Computed values

When Pt8Ni (I4/mmm, no. 139) is calculated with DFT (PBEsol), the a-axis length is 8.232 angstrom, the lattice parameter c is 3.876 angstrom, the density is 20.48 g/cm³, the mean distance to the closest neighbouring atom is 2.698 angstrom and the minimum distance between any two atoms is 2.683 angstrom.
When Na3LiPtO4 (Cm, no. 8) is calculated with r²SCAN+rVV10, the Li4PtO4–Na4PtO4 mixing energy (I4/m endmembers as reference) is 26.38 meV/atom.
When a neutral Pt vacancy (V_Pt) (next to 12 Pt) in Pt7Sb (Fm-3m, no. 225) (periodic cell with 32 atoms) is calculated with r2SCAN meta-GGA, the electronic density of states near the Fermi level (within about 0.4 eV) is 0.935 states/eV per atom.
When the KBH4 (0 0 1) surface (P42/nmc, no. 137) (9.8 Å thin film) is calculated with HSE06 hybrid DFT, the electron affinity is 0.6 eV.
We ran HSE06 hybrid DFT on the (110) surface of MgCdSSe (Pmn21) (10.8 Å film) and found that its calculated bandgap energy is 2.9 eV.
We ran r²SCAN+D3(BJ) on an As atom occupying a S lattice site (As_S) (site 3 of 5) in Hf3S5Te (P3m1, no. 156) (1 out of 20) and found that its substitution energy is 2.8 eV.
When a sheet of InSbSe3 (Cmc21) (1 layer) is calculated with TM, the calculated lowest direct bandgap is 1.236 eV. Experimentally, bulk InSbSe3 (Pnma) has a band gap of 0.92 eV (optical measurement).
We ran WC on a neutral Te-on-I antisite in a sheet of CoTeI (36-atom cell) and found that its calculated energy of the lowest unoccupied state relative to the highest occupied state is 0.000 eV.
When a neutral Zn vacancy (V_Zn) (site 4 of 4) in YSc3Zn8 (P3m1, no. 156) (periodic cell with 36 atoms) is calculated with DFT (PBEsol), the electronic density of states near the Fermi level (within about 0.4 eV) is 0.820 states/eV per atom.
We ran DFT (PBEsol) on orthorhombic Bi2SiO5 (Cmc21, no. 36) and found that its harmonic average of the effective mass of holes over crystal directions is 1.323 m_0 and its optical transition energy (median) is 6.819 eV.
When a neutral Al vacancy (V_Al) (next to 2 N) in Ga4Al4N5As3 (Cm, no. 8) (periodic cell with 32 atoms) is calculated with mBEEF, the electronic density of states near the Fermi level (within about 0.4 eV) is 0.155 states/eV per atom.
We ran PET-MAD-S 1.6 (machine-learned potential) on Ti3AgS6 (R-3, no. 148) and found that its V/N is 20 Å^3/atom.
We ran PET-OMAD-S (machine-learned potential) on Nb4GeC2Sb (P-6m2) and found that its ΔEf is -0.6 eV/atom.
We ran DFT-LDA on Ga3NPAs (Imm2, no. 44) (remark: doubtful: it includes the strain energy of another functional's geometry) and found that its ΔEf is -0.2 eV/atom.
We ran r²SCAN+rVV10 on a vanadium atom occupying an Al lattice site in wurtzite AlN (P63mc, no. 186) (1 out of 36) and found that its net magnetic moment of the simulation cell (spin only) is 2 μB and its largest atomic spin magnetic moment is 1.571 μB.
We ran r²SCAN+rVV10 on a neutral Co vacancy (V_Co) (site 3 of 3) in La2Co3NiSi4 (P-4m2, no. 115) (periodic cell with 30 atoms) and found that its electronic density of states near the Fermi level (within about 0.4 eV) is 0.617 states/eV per atom, its spin polarization near EF is 16.65 %, its net magnetic moment of the simulation cell (spin only) is 7.334 μB and its largest atomic spin magnetic moment is 1.208 μB.